First-principles data

compound	space group	system	method	result	lab value
Ag3LaF12	#148	-	r2SCAN meta-GGA	F2 release energy 1.06 eV per molecule; mass loss as F2 in the first decomposition step 2.8 %	-
Nb2P5	#11	-	r2SCAN meta-GGA	net spin moment 0.00 μB per atom	-
Cs2SiP2	Ibam	-	HSE06 hybrid DFT	theoretical Eg 2.04 eV	-
Mn2TiSi6	#21	-	DFT (PBE)	mean atomic volume 12.3 Å³ per atom	-
MnB2O4	#60	-	r²SCAN+U	theoretical Eg^dir 4.22 eV	-
CrKBr3	#15	-	r2SCAN meta-GGA	net spin moment 0.00 μB per atom	-
TiMnCsOF5	#74	-	r²SCAN+U	net spin moment 0.00 μB per atom	-
VTi2NaO6	#12	-	r²SCAN+U	site magnetic moment (max.) 1.43 μ_B; saturation magnetic polarisation Js 0.00 T; lowest energy among non-FM spin configurations, referenced to FM -18 meV per magnetic atom	-
CaMgO2	P21/m	no spin	r²SCAN+U	mean atomic volume 11.5 Å³ per atom	-
PtMnY	#129	-	r2SCAN meta-GGA	crystal density 9.28 g/cm³; E_hull (compound itself excluded from the hull) 15 meV/atom; E_coh 5.23 eV/atom; total DOS at the Fermi energy 0.64 per eV per atom	-
CuSr2F6	#64	-	r2SCAN meta-GGA	crystal density 4.87 g/cm³; E_coh 4.83 eV/atom	CuSr2F6 (P-4b2): density 4.29 g/cm³ (powder, direct density measurement)
NiNa2Te	#63	-	DFT (PBE)	crystal density 4.06 g/cm³; E_hull (compound itself excluded from the hull) 321 meV/atom; E_coh 2.72 eV/atom; total DOS at the Fermi energy 0.15 per eV per atom	-
MoHgTe	#69	-	r²SCAN+rVV10	theoretical Eg 0.00 eV	-
Pd2PbO4	#88	-	DFT (PBE)	bulk modulus K 100 GPa	-
NiNaBO3	#15	-	r²SCAN+U	mean atomic volume 9.8 Å³ per atom	-
Nb2Mg3O8	#166	-	DFT (PBE)	net spin moment 0.00 μB per atom	-
monoclinic yttrium nickelate	-	-	r²SCAN+U	site magnetic moment (max.) 1.48 μ_B; saturation magnetic polarisation Js 0.22 T; lowest energy among non-FM spin configurations, referenced to FM 17 meV per magnetic atom	ordered moment 0.7 μB (monoclinic perovskite, for Ni, Ni4+ site of charge-disproportionated structure)
W4GeSi	#97	-	r2SCAN meta-GGA	shear elastic modulus 114 GPa; Young's modulus E 301 GPa	-
ScAlCO	R-3m	-	r2SCAN meta-GGA	mean atomic volume 11.6 Å³ per atom	volume 11.55 Å³/atom (293 K, diffraction)
Al4Ga2O9	#165	-	r2SCAN meta-GGA	E_hull (compound itself excluded from the hull) 12 meV/atom	-
CrFe2O6	#5	-	r²SCAN+U	net spin moment 0.00 μB per atom	-
GeReO4	#109	-	HSE06 hybrid DFT	theoretical Eg^dir 1.63 eV	-
anhydrous lithium hydroxide (LiOH)	#129	-	r2SCAN meta-GGA	crystal density 1.51 g/cm³; E_hull (compound itself excluded from the hull) -74 meV/atom; E_coh 3.89 eV/atom	density 1.46 g/cm³, cohesive energy 1111.1 kJ/mol (298.15 K, atomisation enthalpy at 298 K)
ZnNi2B2O6	#58	-	r²SCAN+U	heat of formation -1.97 eV/atom	-
Fe2AsF3	#119	-	r²SCAN+U	mean atomic volume 17.8 Å³ per atom	-
Mg2Ir5BeB2	P4/mbm	-	DFT (PBE)	heat of formation -0.50 eV/atom	-
2H-barium manganese trioxide	#194	double counting: following, kelvin: 600	PBEsol+DMFT at 600 K, paramagnetic	paramagnetic DFT+DMFT gap 1.3 eV; maximum persistent local magnetic moment along one axis in the paramagnetic state (DMFT) 2.9 μ_B; maximum DMFT instantaneous local moment √⟨m_z²⟩ 3.08 μ_B	-
sodium trifluoroberyllate (NaBeF3)	#221	-	r2SCAN meta-GGA	heat of formation -3.15 eV/atom	-
V2CAs2	#166	-	r²SCAN+rVV10	heat of formation -0.43 eV/atom	-
Mn3AgKSe4	#35	-	r²SCAN+rVV10	crystal density 4.31 g/cm³; E_hull (compound itself excluded from the hull) 44 meV/atom; E_coh 3.69 eV/atom	-
HfEuO3	#74	-	r²SCAN+U, with Eu²⁺ and U = 5 eV	energy position of the first unoccupied 4f state from r²SCAN+U 13.0 eV; r2SCAN+U energy of the highest occupied 4f state 2.1 eV	-
OsAgBr6	#148	-	r²SCAN+rVV10	site magnetic moment (max.) 1.51 μ_B; saturation magnetic polarisation Js 0.00 T; lowest energy among non-FM spin configurations, referenced to FM -48 meV per magnetic atom	-